First-principles data

Task: estimate the DFT-r2SCAN result for Ti5Si3 (P63/mcm).
Answer: shear modulus 103 GPa and Young modulus 250 GPa
Experiment gives it a shear modulus of 96 GPa (single crystal, Hill average of elastic constants measured by resonance) and a Young's modulus of 268 GPa (nanoindentation).